r²SCAN predicts that half-Heusler HfIrSb in F-43m has a calculated largest gap near E_F of 1.314 eV and a calculated E_gap (HOMO-LUMO) of 1.314 eV.
HSE06 gives a neutral native arsenic interstitial (As_i) in AsCsZn in P-6m2 (36-site supercell) a calculated largest gap near E_F of 1.249 eV and a calculated E_gap (HOMO-LUMO) of 0.000 eV.
SCAN0 gives magnesium substituting for titanium (Mg_Ti) in LN-type O3TiZn (dopant: Mg, 12.5%) a calculated largest gap near E_F of 4.093 eV, a total magnetization of the cell of 2 μB and a largest single-site spin moment (m_max) of 0.182 μB. In experiments on undoped O3TiZn (R-3), the band gap is 3.1 eV.
r2SCAN+D3(BJ)-ATM gives O3SiZn ilmenite a calculated largest gap near E_F of 4.793 eV and a calculated E_gap (HOMO-LUMO) of 4.793 eV.
PBE0-1/3 gives GaIn7P7Sb in Cm a calculated largest gap near E_F of 1.661 eV and a calculated E_gap (HOMO-LUMO) of 1.661 eV.
LDA gives P substituting for Se (site 2 of 2) in CdZnSeTe in I212121 (1 in 8) a calculated largest gap near E_F of 0.637 eV and a calculated E_gap (HOMO-LUMO) of 0.000 eV.
HSE06 predicts that BiAlB2O6 in C2 has a calculated largest gap near E_F of 5.638 eV and a calculated E_gap (HOMO-LUMO) of 5.638 eV.
WC gives lutetium substituting for strontium (Lu_Sr) in CaO6Sr2W in P2_1/c (1 out of 8) a calculated largest gap near E_F of 3.186 eV and a calculated E_gap (HOMO-LUMO) of 0.000 eV. When undoped CaO6Sr2W (P21/c) is measured, the optical gap is 3.6 eV (at room temperature, from the onset of optical absorption).
DD-RSH-CAM gives gallium substituting for aluminum (Ga_Al) (site 1 of 2) in Al3InP4 in P-4m2 (1 out of 12) a calculated largest gap near E_F of 2.373 eV and a calculated E_gap (HOMO-LUMO) of 2.373 eV.
HSE06 gives a neutral Cs vacancy in Cs2ReFBr5 in I4mm (36-atom cell) (remark: not the ground state) a calculated largest gap near E_F of 2.205 eV, a total magnetization of the cell of 11 μB and a largest single-site spin moment (m_max) of 1.305 μB.
TPSSh gives IrTe6I3 in R-3c a calculated largest gap near E_F of 1.486 eV and a calculated E_gap (HOMO-LUMO) of 1.486 eV.
HSE06 gives CdHg2SeTe2 in Cm a calculated largest gap near E_F of 0.503 eV and a calculated E_gap (HOMO-LUMO) of 0.503 eV.